C6H16Br4N2Pb (P21/c): calculated and measured properties

Volume: calculated: r2SCAN+rVV10 13.02 Å³/atom | measured: 13.35 Å³/atom (173 K, diffraction)